Calculations on Rh4Co4Hg4Al3Ga (P-43m) with DFT (r2SCAN) yield a net magnetization of 0.35 μ_B/atom.

With PBE+U, we obtain for Eu$_5$W$_2$B$_6$ (No. 166) a net magnetization of 3.03 μ_B/atom.

With DFT (PBEsol), we obtain for RuPd$_3$Ge$_2$Si$_2$ (No. 99) ((001) biaxial strain, ε$_∥$ = +1.5%, ε$_⊥$ = 0) a net magnetization of 0.06 μ_B/atom.

With DFT (r2SCAN), we obtain for Zr$_2$IrCo (No. 166) (sheared by +0.75% between the [110] and [001] axes) a net magnetization of 0.00 μ_B/atom.

Calculations on FePtO$_3$ (No. 65) with DFT (PBEsol) yield a net magnetization of 0.60 μ_B/atom.

With DFT (r2SCAN), we obtain for Li2ZnNiF7 (Ima2) a net magnetization of 0.00 μ_B/atom.

With PBEsol+SOC, we obtain for Mn$_2$CoCd (No. 216) (remark: not the ground state) a net magnetization of 1.78 μ_B/atom.

With rev-vdW-DF2, we obtain for Fe3In (P63/mmc) (spins up-up-down) a net magnetization of 0.32 μ_B/atom.

Calculations on Co$_4$NiCu$_3$ (No. 166) with DFT (LDA) yield a net magnetization of 0.81 μ_B/atom.

Calculations on Li$_2$BaCrO$_4$ (No. 121) (90° spin spiral) with DFT (LDA) yield a net magnetization of 0.00 μ_B/atom.

In experiments on unstrained MnGe (cubic B20 (FeSi type), P213), the saturation moment per atom is 1 μB (ceramic, high-field magnetisation). With hybrid DFT (HSE06), we obtain for MnGe (P213) (-1% biaxial strain in the (111) plane) a net magnetization of 1.31 μ_B/atom.

With GAM, we obtain for Cu$_2$FeAlO$_4$ (No. 162) a net magnetization of 0.62 μ_B/atom.